DFT results

| Compound | Symmetry | System | Functional | Remark | Result | observed |
|---|---|---|---|---|---|---|
| K2Mn(SO4)2·2H2O | P-1 | - | RPBE | it relaxed far from the starting structure | spin moment of Mn 4.22 μB | - |
| GaMo4S8 | F-43m | - | HSE06 | - | theoretical least direct gap 0.87 eV | - |
| PbFeO(BO3) | #62 | - | optB86b-vdW | - | isotropic shear modulus 39.4 GPa; isotropic Young's modulus 101 GPa; isotropic Poisson's ratio 0.282; elastic constant C11 78.9 GPa; elastic constant C12 39.9 GPa; elastic constant C13 68.4 GPa | - |
| D019 YAl3 | - | - | r2SCAN | - | volume 19.6 Å³ per atom | - |
| Bi2Mo2O9 | #14 | - | r2SCAN+D3 | D3 may have made this false | energy of formation -1.88 eV per atom | - |
| Sr2(VO)3(SeO3)5 | #62 | on the r2SCAN+U structure | HSE06 | - | theoretical band gap 4.02 eV | - |
| TiBr2 | #164 | - | HSE06+D3 | - | theoretical band gap 2.38 eV | - |
| wurtzite InN | P63mc | - | PBEsol | - | volume 15.5 Å³ per atom | volume = 15.39 Å³/atom (diffraction) |
| farringtonite (Mg3(PO4)2) | - | - | PBE | - | energy of formation -2.62 eV per atom | formation enthalpy = -3780.7 kJ/mol, or -3.0142 eV/atom (298 K) |
| LiSrAl3N4 | #2 | - | SCAN | - | energy of formation -1.40 eV per atom | - |
| V2CAs MAX phase | - | - | revPBE | - | net moment 0.00 μB per atom | - |
| chalcopyrite CuGaSe2 | - | on the r2SCAN structure | DD-RSH-CAM with spin-orbit coupling | - | theoretical least direct gap 1.80 eV | band gap = 1.65 eV (chalcopyrite, direct) |
| marcasite-type RuSb2 | #58 | - | HSE06, corrected for spin-orbit coupling | - | energy of formation -0.43 eV per atom | formation enthalpy = -50.4 kJ/mol (give or take 0.016, by direct synthesis calorimetry) |
| EuMg2Sb2 | #164 | - | HSE06 | - | energy of formation -0.90 eV per atom | - |
| Fe2MnSi | #225 | - | r2SCAN | - | volume 10.8 Å³ per atom | volume = 10.92 Å³/atom (diffraction) |
| Ba5(BO3)3F | #62 | - | revPBE | - | theoretical band gap 4.07 eV | optical gap = 5.3 eV (orthorhombic, Sr5(BO3)3F type, single crystal, 300 K, optical absorption) |